K4NaCl5 [R-3m], +2.4% biaxial strain in the (0001) plane by GGA-PBE → computed VBM–CBM gap 4.81 eV
Pb3Zr2TiO9 [Amm2], -1% biaxial strain in the (001) plane by vdW-DF-cx → computed direct band gap 2.879 eV
Al3B3N5P [Amm2] by rev-vdW-DF2 → DOS near EF (about ±0.4 eV) 0.105 states/eV per atom
Lu6GaAlC2 [P4/mmm] by GGA-PBEsol → ΔHf -0.51 eV per atom
ScGa2AlO6 [R3] by r2SCAN0 → computed VBM–CBM gap 7.01 eV
Ba2LiScO4 [P4/mmm], +1% biaxial strain in the (001) plane by rigid-ion Morse (force field) → total energy per atom referenced to zero strain 1.573 meV atom⁻¹, avg. in-plane stress (+ = tension) 1.366 GPa
LiSbF6 [R-3] by GGA-PBEsol → volumetric mass density 3.815 g/cm³, average nearest-neighbor distance ⟨dNN⟩ 1.921 angstrom, lattice constant a 5.177 angstrom, cell parameter along the c axis 13.65 angstrom, ⟨d⟩ from the Sb site to its 6 NNs 1.906 angstrom; vs observed: a = 5.18, c = 13.6 Å (single crystal, single-crystal XRD)
CsRbTiCl6 [F-43m], on the lattice of CsRbZrCl6 by HSE → computed direct band gap 3.635 eV
InAlTe3 [R-3] by SCAN (remark: doubtful) → DOS near EF (about ±0.2 eV) 0.015 states/eV per atom
gallium nitride [R-3m] by GGA-PBE → energy difference ΔE with respect to the zincblende phase 523.0 meV atom⁻¹
TiZrSi2 [Pmc2_1] by GGA-PBE → cell volume per atom 16.5 Å^3/atom
HfGeSi [Fdd2], at 1.5 GPa by optB88-vdW → computed VBM–CBM gap 0.00 eV
SnSb2Te4, 2D sheet by GGA-PBE → electron affinity 4.33 eV
Pb3Si4C3Ge4 [R3m] by r²SCAN (remark: doubtful: it includes the strain energy of another functional's geometry) → ΔHf 0.50 eV per atom
WC-type tantalum nitride, -1% biaxial strain in the (0001) plane by MACE-MPA-0 (machine-learned potential) → total energy per atom referenced to zero strain 5.528 meV atom⁻¹, avg. in-plane stress (+ = tension) -8.185 GPa
kesterite-type CZTSe by PET-OMAD-S (machine-learned potential) → cell volume per atom 22.6 Å^3/atom; vs observed: Cu2ZnSnSe4 (I-42m): volume = 22.93 Å³/atom (diffraction)